{"compound": "TiSi2Se6", "space_group": "P-31m", "method": "HSE06", "remark": "without LO-TO splitting", "ω_max(Γ) [cm⁻¹]": 360}
{"compound": "monoclinic Cu2HfS3", "space_group": "C2/m, no. 12", "method": "r2SCAN", "remark": "without LO-TO splitting", "ω_max(Γ) [cm⁻¹]": 368}
{"compound": "triclinic KB3S5", "space_group": "P1, no. 1", "method": "MACE-MPA-0 (machine-learned potential)", "remark": "without LO-TO splitting", "ω_max(Γ) [cm⁻¹]": 852}
{"compound": "tetragonal ordered BeSe0.5Te0.5", "space_group": "I-42d, no. 122", "system": "+2.25% biaxial strain in the (100) plane", "method": "PBEsol", "remark": "without LO-TO splitting", "ω_max(Γ) [cm⁻¹]": 558}
{"compound": "TiWInC", "space_group": "P63mc", "method": "PBEsol", "remark": "without LO-TO splitting", "ω_max(Γ) [cm⁻¹]": 695}
{"compound": "monoclinic Ag2PbBr4", "space_group": "C2/m, no. 12", "system": "-0.75% biaxial strain in the (010) plane", "method": "MACE-MPA-0 (machine-learned potential)", "remark": "without LO-TO splitting", "ω_max(Γ) [cm⁻¹]": 152}
{"compound": "monoclinic Ba3Zn2P4", "space_group": "C2/m, no. 12", "method": "PBEsol", "remark": "without LO-TO splitting", "ω_max(Γ) [cm⁻¹]": 416}
{"compound": "orthorhombic Cd4ZnS3Se2", "space_group": "Imm2, no. 44", "method": "PBEsol", "remark": "without LO-TO splitting", "ω_max(Γ) [cm⁻¹]": 306}
{"compound": "KAg3ZrSe4", "space_group": "P-43m", "system": "-0.8% uniaxial strain along [110]", "method": "PET-OMat-S (machine-learned potential)", "remark": "without LO-TO splitting", "ω_max(Γ) [cm⁻¹]": 274}
{"compound": "monoclinic Sr2ScNbO6", "space_group": "C2/m, no. 12", "method": "MACE-MPA-0 (machine-learned potential)", "remark": "without LO-TO splitting", "ω_max(Γ) [cm⁻¹]": 763}
{"compound": "alpha-Pt2Si", "system": "+2% uniaxial strain along [001]", "method": "rev-vdW-DF2", "remark": "without LO-TO splitting", "ω_max(Γ) [cm⁻¹]": 332}
{"compound": "tetragonal Ti2N2O", "space_group": "I4/mmm, no. 139", "method": "vdW-DF3-opt1", "remark": "without LO-TO splitting", "ω_max(Γ) [cm⁻¹]": 774}
{"compound": "spinel Ge3N4", "system": "+3% uniaxial strain along [111], other dimensions held", "method": "r2SCAN", "remark": "without LO-TO splitting", "ω_max(Γ) [cm⁻¹]": 817, "experimental value": "unstrained Ge3N4 (Fd-3m): highest zone-centre phonon 856 cm⁻¹ (powder, Raman spectroscopy)"}
{"compound": "rhombohedral InGaPAs", "space_group": "R3m, no. 160", "method": "r2SCAN", "remark": "without LO-TO splitting", "ω_max(Γ) [cm⁻¹]": 358}
{"compound": "tetragonal Pt2CuAl", "space_group": "I4/mmm, no. 139", "method": "LDA", "remark": "without LO-TO splitting", "ω_max(Γ) [cm⁻¹]": 297}
{"compound": "rhombohedral ordered Sr0.5Ca0.5Br", "space_group": "R-3m, no. 166", "system": "-1.5% uniaxial strain along [1-100]", "method": "r2SCAN", "remark": "without LO-TO splitting", "ω_max(Γ) [cm⁻¹]": 157}